We ran r²SCAN on Ta2O5 (tantalum oxide) in No. 8 and found that its formation energy is -3.06 eV per atom. As measured, Ta2O5 (phase not stated) has a formation enthalpy of -2090 kJ/mol (298 K).

We ran GGA-PBE on PtPdSi2 (platinum palladium silicide) in No. 31 and found that its formation energy is -0.61 eV per atom.

When HfTiO4 in P21212 is calculated with rev-vdW-DF2 (remark: doubtful: it includes the strain energy of another functional's geometry), the formation energy is -3.49 eV per atom. Experiment gives HfTiO4 (orthorhombic alpha-PbO2 type, disordered, Pbcn) a formation enthalpy of -2034 kJ/mol, or -3.513 eV/atom (powder, 298 K, oxide-melt solution calorimetry with tabulated oxide enthalpies).

When Al2InGaO6 (aluminum indium gallium oxide) in No. 146 is calculated with GGA-PBEsol, the formation energy is -2.44 eV per atom.

We ran SevenNet-0 (machine-learned potential) on Bi3SbSeTe5 in No. 8 (remark: doubtful: it includes the strain energy of another functional's geometry) and found that its formation energy is -0.26 eV per atom.

When FeRhGe (iron rhodium germanide) in No. 189 is calculated with GGA-PBEsol, the formation energy is -0.22 eV per atom.

We ran optB88-vdW on Zn3CdS3Se in No. 8 and found that its formation energy is -0.85 eV per atom.

When BaSrScTaO6 in F-43m is calculated with GGA-PBEsol, the formation energy is -3.29 eV per atom.

When GeSi3C3Sn in No. 156 is calculated with r²SCAN+D3(BJ), the formation energy is 0.34 eV per atom.

We ran r²SCAN+rVV10 on a sheet of Sn3GeSe8 in P-3m1 (1 layer) (remark: doubtful: it includes the strain energy of another functional's geometry) and found that its formation energy is -0.30 eV per atom.

We ran RPBE on eta-AuSn4 in No. 68 (remark: doubtful: it includes the strain energy of another functional's geometry) and found that its formation energy is -0.02 eV per atom. In experiments on AuSn4 (Aea2), the formation enthalpy is -39.5 kJ/mol, or -0.08188 eV/atom (solution calorimetry).

We ran optB86b-vdW on Cd4ZnS3Se2 in No. 44 (remark: doubtful: it includes the strain energy of another functional's geometry) and found that its formation energy is -0.66 eV per atom.

When Hf2PtNiSn2 in R3m is calculated with r²SCAN (remark: doubtful: it includes the strain energy of another functional's geometry), the formation energy is -0.88 eV per atom.

We ran GGA-PBEsol on ScAlTaNbO8 in No. 3 and found that its formation energy is -3.08 eV per atom.

We ran GGA-PBEsol on wurtzite CuCl in P63mc and found that its formation energy is -0.42 eV per atom. Measurements on CuCl (nantokite, F-43m) find a formation enthalpy of -137.2 kJ/mol, or -0.711 eV/atom (298 K).

We ran GGA-PBE on Fe2O3 (iron oxide) in No. 167 (remark: doubtful: it includes the strain energy of another functional's geometry) and found that its formation energy is -1.28 eV per atom. Experiment gives Fe2O3 (α, R-3c) a formation enthalpy of -824.2 kJ/mol, or -1.708 eV/atom (298 K).